First-principles data

rev-vdW-DF2 run on B2 WMo (Pm-3m) finished: density of states within about 0.2 eV of the Fermi energy = 0.522 states/eV per atom, Fermi velocity averaged over the Fermi surface = 6.401 10⁵ m/s
DFT-PBE run on orthorhombic Zn3MgO4(0 1 0) slab (Amm2, orthorhombic), 4.0 Å thick film finished: E_vac − E_F = 5.57 eV
DFT-HSE06 run on 2H-CuAlO2 (P63/mmc), (11-20) surface, 7.2 Å film finished: theoretical E_g = 2.92 eV
PET-OMat-S (machine-learned potential) run on PbCdHgSn2S5 (I4mm) finished: E_f = -0.37 eV per atom
DFT-PBE run on FeB-type titanium monosilicide(1 0 0) slab (Pnma, orthorhombic), 13.1 Å thick film finished: density of states within about 0.2 eV of the Fermi energy = 0.558 states/eV per atom
DFT-PBEsol run on cubic nickel antimonide sulfide(0 0 1) slab (P213, cubic), 5.9 Å thick film finished: E_vac − E_F = 4.61 eV
DFT-PBEsol run on orthorhombic WNbV2O8 (Imm2, orthorhombic) finished: E_f = -2.39 eV per atom
DFT-PBEsol run on orthorhombic Ni2CoSi6(1 0 0) slab (Immm, orthorhombic), 7.6 Å thick film finished: average distance from each atom to its closest neighbor = 2.307 Å, separation of the film's two opposite outermost atomic planes = 5.781 Å, minimum nearest-neighbour distance = 2.263 Å
DFT (LDA) run on rhombohedral AlInS3 (R3c, rhombohedral) (remark: doubtful: it includes the strain energy of another functional's geometry) finished: E_f = -0.96 eV per atom
PET-MAD-S 1.6 (machine-learned potential) run on CaB6 (Pm-3m) finished: atomic volume = 10.1 Å3/atom; vs lab value: volume 10.17 Å³/atom (diffraction)
PW91 run on trigonal Tl9ScLa2 (P-3m1, trigonal) finished: theoretical E_g = 0.00 eV
DFT-PBEsol run on orthorhombic ZrTi(1 0 0) slab (Pmmn, orthorhombic), 10.7 Å thick film finished: E_vac − E_F = 3.24 eV